{"compound": "BiCu7O12", "space_group": "Im-3", "method": "HSE06 hybrid DFT", "calculated minimum direct band gap [eV]": 1.91, "calculated E_gap with SO coupling [eV]": 1.79}
{"compound": "AuScO2", "space_group": "P63/mmc", "method": "HSE06 hybrid DFT", "calculated minimum direct band gap [eV]": 3.01, "calculated E_gap with SO coupling [eV]": 2.75, "calculated spin-orbit-corrected direct band-gap energy [eV]": 2.75}
{"compound": "Zn2NCl", "space_group": "Pna2_1", "method": "HSE06 hybrid DFT", "calculated minimum direct band gap [eV]": 3.61, "calculated E_gap with SO coupling [eV]": 3.61, "experiment": "band gap 3.21 eV"}
{"compound": "TlPu2I6", "space_group": "P-31m", "method": "HSE06 hybrid DFT", "calculated minimum direct band gap [eV]": 0.53}
{"compound": "TlCuHgCl5", "space_group": "C2/c", "method": "r2SCAN+U+rVV10", "calculated minimum direct band gap [eV]": 0.83, "calculated E_gap with SO coupling [eV]": 0.75}
{"compound": "Li2Zr2Ir2SnGe", "space_group": "P-4m2", "method": "HSE06 hybrid DFT", "calculated minimum direct band gap [eV]": 2.52, "calculated E_gap with SO coupling [eV]": 2.06, "calculated spin-orbit-corrected direct band-gap energy [eV]": 2.42}
{"compound": "Cs2Cu3NiF10", "space_group": "P-1", "method": "HSE06 hybrid DFT", "calculated minimum direct band gap [eV]": 4.38}
{"compound": "La6IrCl11", "space_group": "C2/m", "method": "HSE06 hybrid DFT", "calculated minimum direct band gap [eV]": 1.42, "calculated E_gap with SO coupling [eV]": 1.32, "calculated spin-orbit-corrected direct band-gap energy [eV]": 1.40}
{"compound": "Zn2GeSe4", "space_group": "I-42m", "method": "HSE06 hybrid DFT", "calculated minimum direct band gap [eV]": 2.53, "calculated E_gap with SO coupling [eV]": 2.40, "calculated spin-orbit-corrected direct band-gap energy [eV]": 2.40}
{"compound": "AgCuIn2Te4", "space_group": "I-42m", "method": "HSE06 hybrid DFT", "calculated minimum direct band gap [eV]": 0.72, "calculated E_gap with SO coupling [eV]": 0.48, "calculated spin-orbit-corrected direct band-gap energy [eV]": 0.48}
{"compound": "Cr2(PO4)Br", "space_group": "P2_1/c", "method": "HSE06 hybrid DFT", "calculated minimum direct band gap [eV]": 3.58}
{"compound": "K2SrThTe4", "space_group": "P2/m", "method": "HSE06 hybrid DFT", "calculated minimum direct band gap [eV]": 1.95, "calculated E_gap with SO coupling [eV]": 1.74, "calculated spin-orbit-corrected direct band-gap energy [eV]": 1.74}
{"compound": "AgAl2OCl5", "space_group": "Pbca", "method": "HSE06 hybrid DFT", "calculated minimum direct band gap [eV]": 4.98, "calculated E_gap with SO coupling [eV]": 4.95}
{"compound": "BaFe2CmO5", "space_group": "P4/mmm", "method": "HSE06 hybrid DFT", "calculated minimum direct band gap [eV]": 1.55, "calculated E_gap with SO coupling [eV]": 1.48}
{"compound": "ZnIn2Te4", "space_group": "P-42m", "method": "HSE06 hybrid DFT", "calculated minimum direct band gap [eV]": 1.53, "calculated E_gap with SO coupling [eV]": 1.22, "calculated spin-orbit-corrected direct band-gap energy [eV]": 1.22, "experiment": "ZnIn2Te4 (phase not stated): smallest direct gap 1.9 eV (85 K, unpolarized reflection), band gap 1.35 eV (300 K, indirect, unpolarized reflection)"}
{"compound": "C10H8BiCl3N2", "space_group": "P-1", "method": "HSE06 hybrid DFT", "calculated minimum direct band gap [eV]": 3.48, "calculated E_gap with SO coupling [eV]": 3.38, "calculated spin-orbit-corrected direct band-gap energy [eV]": 3.41}
{"compound": "LaSiP3", "space_group": "P2_1/c", "method": "HSE06 hybrid DFT", "calculated minimum direct band gap [eV]": 1.58, "calculated E_gap with SO coupling [eV]": 1.27}
{"compound": "CsRh3S5", "space_group": "C2/m", "method": "HSE06 hybrid DFT", "calculated minimum direct band gap [eV]": 1.53, "calculated E_gap with SO coupling [eV]": 1.07}
{"compound": "beta-AgGaO2", "method": "HSE06 hybrid DFT", "calculated minimum direct band gap [eV]": 1.94, "calculated E_gap with SO coupling [eV]": 1.78, "experiment": "band gap 2.2 eV (powder)"}
{"compound": "CsNa2Cl3", "space_group": "Immm", "method": "HSE06 hybrid DFT", "calculated minimum direct band gap [eV]": 6.16, "calculated E_gap with SO coupling [eV]": 6.14}
{"compound": "Ba3WO6", "space_group": "Fm-3m", "method": "GW (G0W0@r2SCAN)", "calculated minimum direct band gap [eV]": 4.53, "QP renormalization factor Z_VBM": 0.75, "QP renormalization factor Z_CBM": 0.81, "calculated E_gap with SO coupling [eV]": 4.47, "calculated spin-orbit-corrected direct band-gap energy [eV]": 4.48}
{"compound": "CdAlCl4", "space_group": "P-1", "method": "HSE06 hybrid DFT", "calculated minimum direct band gap [eV]": 4.14, "calculated E_gap with SO coupling [eV]": 3.85}
{"compound": "C14H12Cl2Te2", "space_group": "C2/c", "method": "HSE06 hybrid DFT", "calculated minimum direct band gap [eV]": 2.95, "calculated E_gap with SO coupling [eV]": 2.90, "calculated spin-orbit-corrected direct band-gap energy [eV]": 2.94}
{"compound": "Li2TlPdBr6", "space_group": "P-1", "method": "HSE06 hybrid DFT", "calculated minimum direct band gap [eV]": 1.27}